DFT results

[GGA-PBE] BaSrZrSnO6 in #123: V/N = 14.7 A^3/atom
[PBE+D3(BJ)] TaSTe in #187: V/N = 21.5 A^3/atom
[PET-OMAD-S (machine-learned potential)] MgCu2Te3 in #156 (remark: without LO-TO splitting): highest phonon wavenumber at q = 0 (without LO–TO splitting) = 285 cm^-1
[GGA-PBEsol] ordered Ti0.5Zr0.5N in #187: E_form = -1.80 eV per atom
[SCAN] rutile vanadium(IV) oxide in #136, +0.5% (001) biaxial strain (remark: doubtful): electronic DOS in a window of about ±0.2 eV centered on the Fermi energy = 0.856 states/eV per atom
[PET-MAD-S 1.6 (machine-learned potential)] Zr2MoN3 in #164 (remark: without LO-TO splitting): highest phonon wavenumber at q = 0 (without LO–TO splitting) = 560 cm^-1
[GGA-PBEsol] Au2AgGe in Amm2: electronic DOS in a window of about ±0.2 eV centered on the Fermi energy = 0.360 states/eV per atom
[MACE-MPA-0 (machine-learned potential)] GaAlSe3 in R3c: arithmetic mean of the Voigt and Reuss shear moduli = 20.73 GPa, polycrystalline Young's modulus (Hill) = 56.04 GPa, C11 = 104.2 GPa, C12 = 60.89 GPa, C13 = 33.80 GPa, C33 = 105.1 GPa
[r²SCAN] Cd3P2 in Ia-3: E_form = -0.14 eV per atom; vs measured: Cd3P2 (P42/nmc): formation enthalpy -100.9 kJ/mol, or -0.20909 eV/atom (298 K)
[PET-OMat-S (machine-learned potential)] TiZn2 in P63/mmc, -1% uniaxial strain along [11-20]: energy relative to the unstrained structure = 0.781 meV/atom, uniaxial stress (tension positive) = -1.633 GPa
[BLYP] TiSTe, isolated sheet, uniaxial Δa/a0 = +3% at fixed transverse dimensions, with a the shortest lattice vector: energy relative to the unstrained structure = 6.379 meV/atom, 2D uniaxial stress σ (positive in tension) = 1.671 N/m
[LDA (VWN)] ordered W0.75Mo0.25S0.75Se1.25 in #156: computed bandgap = 0.35 eV
[GGA-PBEsol] beta-Zn2V2O7 in C2/m, +3% biaxial strain in the (010) plane, other dimensions held: computed minimum direct energy gap = 2.268 eV
[r²SCAN] MoNi in #123, +1.6% (001) biaxial strain: electronic DOS in a window of about ±0.2 eV centered on the Fermi energy = 0.956 states/eV per atom, average Fermi velocity = 4.064 10⁵ m/s, energy relative to the unstrained structure = 6.431 meV/atom, average of the two in-plane principal stresses (tension taken as positive) = 5.510 GPa
[r²SCAN+rVV10] paraelectric antimony sulphoiodide in #62, under uniaxial strain of +1.2% in the [010] direction: energy relative to the unstrained structure = 0.720 meV/atom, uniaxial stress (tension positive) = 0.645 GPa
[HSE06@PBE] AlIn3P4 in P-43m, -1% uniaxial strain along [110]: computed minimum direct energy gap = 1.963 eV; vs measured: AlIn3P4 (alloy, P63mc): band gap 2.05 eV (nanostructure, 300 K, cathodoluminescence)
[r²SCAN] NbTi3O8 in P2/m (remark: doubtful): electronic DOS in a window of about ±0.4 eV centered on the Fermi energy = 0.332 states/eV per atom
[GGA-PBEsol] ordered Si0.5Ge0.25Sn0.25 in #8: V/N = 23.7 A^3/atom
[PET-MAD-S 1.6 (machine-learned potential)] NaSnP in P63mc: bulk modulus B = 37 GPa
[GGA-PBEsol] Sc2CaHfO6 in #146: me* = 2.27 m_e
[PET-OMat-S (machine-learned potential)] cobalt monosilicide in #59 (remark: without LO-TO splitting): highest phonon wavenumber at q = 0 (without LO–TO splitting) = 384 cm^-1; vs measured: CoSi (B20 cubic, P213): highest zone-centre phonon 423.4 cm⁻¹ (single crystal, 40 K, inelastic neutron scattering)
[HSE06@PBE] Pb2SSe, sheet (remark: doubtful): valence band maximum below the vacuum level = 4.49 eV
[MACE-MPA-0 (machine-learned potential)] Sn2SeTe in Cm, -1.5% uniaxial strain along [001]: energy relative to the unstrained structure = 0.698 meV/atom, uniaxial stress (tension positive) = -0.482 GPa
[GGA-PBE] MoSi2-type AlAu2 in I4/mmm: mass per unit volume = 13.78 g/cc, average nearest-neighbour interatomic distance = 2.709 Å, a = 3.059 Å, unit-cell edge length c = 10.84 Å, average of the 8 shortest interatomic distances from the Al site = 2.709 Å
[vdW-DF] TiPt3S6Se2 in #156, -1.2% (0001) biaxial strain: electronic DOS in a window of about ±0.4 eV centered on the Fermi energy = 0.206 states/eV per atom
[SevenNet-0 (machine-learned potential)] Ti2NbVO8 in #47: V/N = 11.1 A^3/atom
[r²SCAN] Ba2Mn2Sb2O in #194 (remark: not the ground state): magnetic moment = 1.42 μB/atom
[HSE] ordered Zn0.5Hg0.5Se0.75Te0.25 in #6, P = 8 GPa: computed bandgap = 1.13 eV
[GGA-PBE] AuCuSnBi in #10, under uniaxial strain of +0.8% in the [010] direction: V/N = 22.9 A^3/atom
[GGA-PBEsol] ordered In0.5Ga0.5As0.5Sb0.5 in #25: V/N = 28.4 A^3/atom
[PBE+D3(BJ)] Hf2ZrVSe8 in P-3m1, +2% biaxial strain in the (0001) plane: electronic DOS in a window of about ±0.4 eV centered on the Fermi energy = 0.329 states/eV per atom, spin polarization near EF = 58.22 %, maximum spin magnetic moment on a single atom = 1.317 Bohr magnetons, energy relative to the unstrained structure = 6.805 meV/atom, average of the two in-plane principal stresses (tension taken as positive) = 2.308 GPa
[GGA-PBEsol] VCuBr2F in #10: magnetic moment = 0.60 μB/atom